Calculated properties

| compound | space group | case | experimental value | theory | remark | result |
|---|---|---|---|---|---|---|
| RbPb₂Br₅ | I4/mcm, No. 140 | - | a = 8.43, c = 14.5 Å (K3_4) | HSE06 | - | lattice parameter a 8.509 Å; lattice parameter c 15.255 Å |
| cubic TlI | - | - | volume 36.99 Å³/atom (diffraction) | r2SCAN | - | V/N 38 Å³/atom |
| AlB2-type VB₂ | - | - | bulk modulus 322 GPa | optB88-vdW | - | incompressibility 280 GPa |
| CsLaP₄O₁₂ | P2₁, No. 4 | - | - | LAK | - | computed band gap 5.8 eV |
| T′-Nd₂CuO₄ | I4/mmm, No. 139 | structure from r2SCAN with a Hubbard U correction | - | B3LYP | 4f levels left out | computed band gap 2.2 eV |
| CeNiC₂ | Amm2, No. 38 | - | - | RPBE | in its own antiferromagnetic order | total magnetic moment per atom 0.0 μ_B/atom |
| Cs₂CdGe₃S₈ | P2₁2₁2₁, No. 19 | - | band gap 3.38 eV (orthorhombic) | r2SCAN-L | - | computed min. direct gap 2.54 eV |
| hexagonal YMnO₃ | P6₃cm, No. 185 | - | a = 6.149, c = 11.363 Å (hexagonal, 300 K, neutron powder diffraction) | PBE+D3 | - | lattice parameter a 6.100 Å; lattice parameter c 11.478 Å |
| Nb | - | - | shear modulus 38.2 GPa (0 K), Young's modulus 104.9 GPa (bcc), Poisson's ratio 0.38, C11 246.5 GPa (bcc, single crystal, 300 K), C12 134 GPa (single crystal, 300 K) | revTPSS | - | isotropic modulus of rigidity 33.7 GPa; isotropic Young's modulus 95.3 GPa; polycrystalline Poisson's ratio ν 0.412; C11 258 GPa; C12 143 GPa; C13 143 GPa |
| alpha-MnMoO₄ | - | - | formation enthalpy -1191.6 kJ/mol, or -2.0584 eV/atom (monoclinic, 298 K) | B3LYP | - | ΔHf -2.2 eV atom⁻¹ |
| CrCl₂ | Pnnm, No. 58 | - | - | revPBE+D3 | D3 may have made this false | computed min. direct gap 0.71 eV |
| alpha-BeBr₂ | - | - | a = 5.569, b = 10.405, c = 5.543 Å (diffraction, on the paper's own axes) | PBE | - | lattice parameter a 6.511 Å; lattice parameter b 11.843 Å; lattice parameter c 5.587 Å |
| FeB-type MnB | Pnma | - | - | rVV10 | - | spin moment of manganese 1.71 μ_B |
| C14 Laves phase NbFe2 | P63/mmc | - | - | AM05 | - | V/N 12 Å³/atom |
| senarmontite (Sb₂O₃) | - | - | a = 11.152 Å (senarmontite, cubic, 299 K) | HSEsol | - | lattice parameter a 11.101 Å |
| CaZn₂P₂ | P3̄m1, No. 164 | geometry: r2SCAN | - | an optimally tuned hybrid with spin-orbit coupling | - | computed band gap 1.5 eV |
| spinel CoCr2O4 | Fd-3m | - | a = 8.332 Å (spinel, X-ray diffraction) | r2SCANh | - | lattice parameter a 8.313 Å |
| cubic La₂O₃ | Ia3̄, No. 206 | - | volume 18.62 Å³/atom (diffraction) | PET-OMATPES (a learned potential that was trained on r2SCAN), at its own relaxed structure and not DFT's | - | V/N 18 Å³/atom |
| AlAs | - | geometry: r2SCAN | cohesive energy 3.78 eV per atom (bulk 3D crystal) | diffusion Monte Carlo | - | cohesion energy 3.82 eV atom⁻¹ |
| LaOs₄Sb₁₂ | Im3̄, No. 204 | - | - | r2SCAN | - | cohesion energy 4.17 eV atom⁻¹ |
| K₂Mo₂O₇ | P1̄, No. 2 | - | static permittivity 7.5 (ceramic, microwave, conventionally sintered) | r2SCAN | - | static dielectric constant ε0 10 |
| Ni₂MnGa | Fm3̄m, No. 225 | - | - | LAK | - | V/N 13 Å³/atom |
| Mo | - | - | - | BLYP | - | total magnetic moment per atom 0.0 μ_B/atom |
| NaCl-type LaSb | - | - | volume 34.35 Å³/atom (diffraction) | PBE | - | V/N 35 Å³/atom |